wurtzite OZn / DFT-PBEsol (remark: without LO-TO splitting) / highest-frequency Γ mode without LO–TO splitting 531 cm-1; vs measured: highest zone-centre phonon = 552 cm⁻¹ (the silent B1 mode, at 10 K, by inelastic neutron scattering, on a single crystal)
Y2In3GaN6 (yttrium indium gallium nitride) in No. 8 / DFT-PBEsol / effective mass of electrons 0.22 m_0
LaB2 (lanthanum boride) in No. 139 / DFT-r2SCAN / ρ_calc 4.599 g/cm^3 / average nearest-neighbor distance ⟨d_NN⟩ 1.933 Å / lattice parameter along the a axis 4.068 Å / c lattice constant 7.005 Å / average B-site bond length (first coordination sphere) 1.531 Å
Hg8S5Se3 in No. 156, uniaxially strained by +1.6% along [0001] / PET-OMAD-S (machine-learned potential) / E_strained − E_unstrained 1.333 meV atom⁻¹ / uniaxial stress σ (positive in tension) 1.005 GPa
O8Te2Zr, 2D form / DFT-PBEsol / formation enthalpy -1.4 eV/atom
RbGeBrI2 in Cm / PBE0 / computed band gap 2.0 eV
La2CrO6 in I-42m, -1% biaxial strain in the (001) plane / PET-OMat-S (machine-learned potential) / mean atomic volume 16 Å³ per atom; vs measured: unstrained La2CrO6 (C2/c): volume = 14.26 Å³/atom (diffraction)
TiTaO4 in I-4m2 / MACE-MPA-0 (machine-learned potential) / mean atomic volume 13 Å³ per atom
AsBrV, 2D form, +1% in-plane biaxial strain / DFT-PBE (remark: doubtful) / work function 4.0 eV
ScNbFe4 intermetallic in No. 187, at a pressure of 2.5 GPa / DFT-PBE / magnetic moment per atom 0.9 μB per atom; vs measured: Sc0.5Nb0.5Fe2 (alloy, P63/mmc) at ambient pressure: saturation moment per atom = 0.1433 μB (4 K, magnetometry)
Ag2TaNbO6 (silver tantalum niobium oxide) in No. 225 / HSE06@PBE / computed minimum direct energy gap 3.567 eV
MnFe2Pt4Ni5 intermetallic in No. 99, uniaxially strained by +1.5% along [001] / DFT-PBEsol / lattice parameter along the a axis 3.736 Å / c lattice constant 10.76 Å / ρ_calc 13.71 g/cm^3 / average nearest-neighbor distance ⟨d_NN⟩ 2.549 Å / shortest Pt nearest-neighbour distance 2.623 Å / maximum first-shell bond length around platinum 2.672 Å
α-cristobalite GeO2 / DFT-PBEsol / formation enthalpy -1.6 eV/atom; vs measured: GeO2 (phase not stated): formation enthalpy = -1.904 eV/atom (298 K)
CHf4N2 in No. 67 / DFT-PBEsol / density of states within about 0.4 eV of the Fermi energy 0.467 states/eV per atom
rhombohedral Cl3CsGe, under uniaxial strain of +1.5% in the [1-100] direction, other dimensions fixed / rSCAN / E_strained − E_unstrained 0.110 meV atom⁻¹ / uniaxial stress σ (positive in tension) 0.293 GPa
B5P6Sc in No. 38 / PBE+D3(BJ) / formation enthalpy 0.2 eV/atom
rock salt PbTe / DFT (LDA) (remark: without LO-TO splitting) / highest-frequency Γ mode without LO–TO splitting 47 cm-1; vs measured: highest zone-centre phonon = 25.81 cm⁻¹ (rocksalt, single crystal, 100 K, inelastic neutron scattering)
Ga4Se3Te in No. 156, biaxial ε_∥ = -3%, (0001) plane / PBE+D3(BJ) / E_strained − E_unstrained 16.11 meV atom⁻¹ / mean biaxial stress (tension positive) -3.509 GPa
In6SSe5, 2D form / DFT-r2SCAN / effective mass of electrons 0.21 m_0
MoS3SeW in No. 156, +1% equibiaxial strain in (0001), other strain components zero / WC / computed minimum direct energy gap 1.484 eV
CGeSiSn in No. 156 / DFT (LDA) (remark: doubtful: it includes the strain energy of another functional's geometry) / formation enthalpy 0.5 eV/atom
Bi3GaGeSe7 in No. 156 / r²SCAN+rVV10 / formation enthalpy -0.4 eV/atom
HfTaSe4 (hafnium tantalum selenide), 2D form, -2% in-plane uniaxial strain perpendicular to the shortest lattice vector / DFT-PBE / lattice parameter along the a axis 3.632 Å / cell length b 6.165 Å / average nearest-neighbor distance ⟨d_NN⟩ 2.622 Å / distance between the outermost atomic planes 3.282 Å / shortest Ta nearest-neighbour distance 2.607 Å / maximum first-shell bond length around tantalum 2.628 Å
Hf3Ti2Ga3 intermetallic in No. 193, biaxial ε_∥ = -1.2%, (0001) plane / DFT-r2SCAN / E_strained − E_unstrained 5.775 meV atom⁻¹ / mean biaxial stress (tension positive) -4.176 GPa
HfZrN2 (hafnium zirconium nitride) in No. 187, biaxial ε_∥ = +0.8%, (0001) plane / TPSS (remark: doubtful) / average Fermi velocity 4.846 10⁵ m/s
O6Si2Sn in No. 21 / GLLB-SC (remark: doubtful) / reciprocal of the direction-averaged inverse hole effective mass 2.314 m_0
Sc2Se2Te in No. 160, biaxial ε_∥ = -1.5%, (0001) plane / PBE+D3(BJ) / strain perpendicular to the (0001) plane 0.805 %
CuAu-I-type MnNi / DFT-PBEsol / magnetic moment per atom 0.0 μB per atom
NiZnTi2O6 (nickel zinc titanium oxide) in No. 146 / r²SCAN0 / computed band gap 5.5 eV
L12 AlNi3, at a pressure of 12 GPa / DFT-PBE / magnetic moment per atom 0.2 μB per atom; vs measured: AlNi3 (L12, Pm-3m) at ambient pressure: saturation moment per atom = 0.0575 μB
FeSbSe4, 2D form / DFT-PBEsol (remark: not the ground state) / magnetic moment per atom 0.3 μB per atom
wurtzite GaN, biaxial ε_∥ = +1.5%, (11-20) plane / Stillinger-Weber (force field) / lowest ω_opt(Γ) (< 0 if imaginary) 171.2 cm-1